DFT results

At the r2SCAN+rVV10 level, CdSb2 [I4122] shows an energy offset between the first and second valence bands of 0.20 eV.
According to HSE06, hexagonal silver niobium vanadium sulfide Ag2NbVS4 [P-6m2] has a computed lowest direct bandgap of 0.37 eV.
According to r2SCAN+U, orthorhombic zinc nickel oxide Zn2NiO4 [Imma] has a ρ of 5.94 g/cm³.
According to r2SCAN, rhombohedral magnesium aluminum molybdenum sulfide Mg2Al3MoS8 [R-3m] has an E_f of -1.27 eV atom⁻¹.
According to r2SCAN+rVV10, trigonal BiPoCl [P3m1] has an energy offset between the first and second valence bands of 0.24 eV.
According to r2SCAN, monoclinic lithium europium iridium oxide LiEu2IrO6 [P2_1/c] has an elastic constant C11 of 188 GPa, an elastic constant C12 of 81.8 GPa, an elastic constant C13 of 81.9 GPa, an elastic constant C22 of 142 GPa, an elastic constant C23 of 88.5 GPa and an elastic constant C33 of 202 GPa.
According to r2SCAN, Tl3YAs2O6 [P-3m1] has a d_NN(As–O) of 1.77 Å, a d_NN(Y–O) of 2.26 Å and a d_NN(Tl–O) of 2.97 Å.
According to r2SCAN, tetragonal Y2VO4(PO4) [I-4m2] has an elastic constant C11 of 256 GPa, an elastic constant C12 of 40.7 GPa, an elastic constant C13 of 92.0 GPa, an elastic constant C33 of 351 GPa, an elastic constant C44 of 56.5 GPa and an elastic constant C66 of 17.3 GPa.
According to r2SCAN+U, monoclinic bismuth cobalt tin oxide BiCoSnO5 [C2/c] has a ρ of 7.26 g/cm³.
According to r2SCAN+rVV10, orthorhombic ordered Y2Se0.5S2.5 [Immm] has a conduction-band effective mass along a of 0.23 m_e and an electron m* (∥ b) of 0.25 m_e.
According to HSE06, monoclinic strontium manganese oxide SrMnO3 [C2/c] has a computed lowest direct bandgap of 3.97 eV. In the lab, SrMnO3 (4H hexagonal perovskite, P63/mmc) shows a band gap of 2.5 eV (film, UV-Vis transmission).
According to r2SCAN, hexagonal CaLaPd6 intermetallic [P-6m2] has a ρλ product along the least favorable axis of 23.4 ×10⁻¹⁶ Ω m².
According to r2SCAN, LuNiAl [P-62m] (remark: metallic, and in good metals electrons carry most of the heat) has an electronic part of the thermal conductivity at room temperature derived from the electrical resistivity via the W–F law of 27 W m⁻¹ K⁻¹, a bulk-to-shear modulus ratio of 2.90, a v_l of 4.33 km s⁻¹, a transverse sound velocity of 2.10 km s⁻¹, an average sound velocity of 2.36 km s⁻¹, a Debye temp. of 274 K and a minimum lattice contribution to the thermal conductivity of 0.72 W m⁻¹ K⁻¹. Experiment gives it a Debye temperature of 247 K (calorimetric, heat capacity).
According to r2SCAN+rVV10, C10H12MnN2O8S2 [P21/c] has a magnetic moment per atom of 0.14 μ_B/atom.
According to r2SCAN shifted to the HSE06 gap, trigonal Sr2(OH)2ICl [P3m1] has an energy at which direct absorption first reaches 1 per micrometre of 5.67 eV, a computed optical absorption onset relative to E_g of 1.30 eV, an energy at which direct absorption first reaches 10 per micrometre of 5.94 eV, an α_direct at λ = 589 nm of 0.00 per μm and a theoretical maximum power conversion efficiency of a 0.5 μm thick solar cell from direct absorption of 0.0 %.
According to r2SCAN+rVV10, monoclinic CsPuP2S7 [P2_1/c] has a mean Bader charge on cesium atoms of 0.84 e, a mean Bader charge on plutonium atoms of 1.88 e, a mean Bader charge on phosphorus atoms of 1.65 e and a mean Bader charge on sulfur atoms of -0.86 e.
At the r2SCAN+rVV10 level, trigonal ordered Rb0.5K0.5AuTe [P-3m1] shows an orbital-resolved DOS at E_F for Au 5d (eV⁻¹ per Au atom) of 0.016, an orbital-resolved DOS at E_F for Te 5s (eV⁻¹ per Te atom) of 0.00 and an orbital-resolved DOS at E_F for Te 5p (eV⁻¹ per Te atom) of 0.039.
According to r2SCAN, hexagonal Hf4AlC2O [P-6m2] has a number of 5d electrons per hafnium atom in filled states of 2.8, an E_F-referenced center of mass of the occupied Hf 5d partial DOS of -3.28 eV, a number of 3p electrons per aluminum atom in filled states of 2.2, an E_F-referenced center of mass of the occupied Al 3p partial DOS of -2.29 eV, a number of 2p electrons per carbon atom in filled states of 3.3 and an E_F-referenced center of mass of the occupied C 2p partial DOS of -3.84 eV.
According to r2SCAN, monoclinic Ti2Ni2Cu3 intermetallic [C2/m] has a mean atomic volume of 12.4 Å³ per atom.
According to r2SCAN, hexagonal Ti3Rh2Ga3 intermetallic [P-62m] has a shear modulus of 66.1 GPa, an elastic modulus (E) of 173 GPa, a Poisson's coefficient ν of 0.31, a ρ of 7.47 g/cm³, a bulk modulus under hydrostatic loading of 150 GPa and a universal anisotropy index A^U of 0.21.
According to r2SCAN+rVV10 shifted to the HSE06 gap, Ca3MgTe4 [P4/mmm] has a refractive index at 589 nm (E ⊥ c) of 2.73 and a real part of the refractive index for E ∥ c at 589 nm of 2.72.
At the r2SCAN level, Sc2Rh4Pt2B [I4/mmm] shows a bulk modulus B_0 of 218 GPa.
At the r2SCAN+U level, MgMoF5 [C2/c] shows an electron effective mass along [001] of 1.2 m_e and an electron m* (∥ b) of 12 m_e.
According to r2SCAN, triclinic Bi11O16(PO4) [P1] has a mean Bader charge on bismuth atoms of 1.96 e, a mean Bader charge on phosphorus atoms of 3.83 e and a mean Bader charge on oxygen atoms of -1.27 e.